Simulation summary

* HfZrVS6 in No. 8, spins alternating (001) planes: r2SCAN+D3(BJ) volume 21 Å³/atom
* Al8P7As in No. 42: PBEsol volume 21 Å³/atom
* TiNi4Ga3 in No. 139: MACE-MPA-0 (machine-learned potential) volume 13 Å³/atom
* Sb2SSeTe in No. 12: vdW-DF2 volume 32 Å³/atom
* In2SnGeTe4 in No. 1: MACE-MPA-0 (machine-learned potential) volume 30 Å³/atom
* Cu2ZnSnSeTe3 in No. 40: PBEsol volume 27 Å³/atom
* Ta2Ni7 in No. 12: r²SCAN volume 12 Å³/atom
* Ag3In2 in No. 12: r²SCAN volume 21 Å³/atom
* C4H12Si in Pnma, at 6 GPa: HSE06+D3 volume 7 Å³/atom
* LaZnGa in No. 44: PBEsol volume 22 Å³/atom
* Na2MnSnSe4 in No. 82: PBEsol volume 28 Å³/atom
* TiW2Mn in No. 129: WC volume 14 Å³/atom
* GdO2 in No. 225: HSE06 volume 14 Å³/atom
* PoSe2 in No. 166, +3% uniaxial strain along [1-100]: LDA volume 27 Å³/atom
* TaTi3C2Ge2 in No. 25: PET-OMat-S (machine-learned potential) volume 14 Å³/atom
* TaCo4Cu in No. 216: SevenNet-l3i5 (machine-learned potential) volume 12 Å³/atom
* Re2MoTe6 in C2/m, at 2 GPa: rev-vdW-DF2 volume 24 Å³/atom
* O3-NaScO2: HSE06 volume 12 Å³/atom; vs experiment: volume = 11.77 Å³/atom (diffraction)
* RuAuNi4Si6 in Pmm2: OFR2 volume 12 Å³/atom
* Ba2SrRu3O9 in No. 166, at 1.5 GPa: CHGNet 0.3.0 (machine-learned potential) volume 14 Å³/atom
* NaLi5Se6 in No. 155: PBEsol volume 20 Å³/atom
* Tl2PbF2I4 in I4/mmm: HSE06 volume 35 Å³/atom
* Ru2PtAl3 in No. 123: TPSS volume 14 Å³/atom
* NaCaCoH6 in No. 216: SCAN volume 9 Å³/atom